DFT-PBEsol predicts that wurtzite BeO in P63mc has an atomic volume of 6.9 A^3/atom. Measurements on BeO (P63mc) find a volume of 6.90 Å³/atom (diffraction).
PW91 gives delta-Al3Ni2 an atomic volume of 13.9 A^3/atom.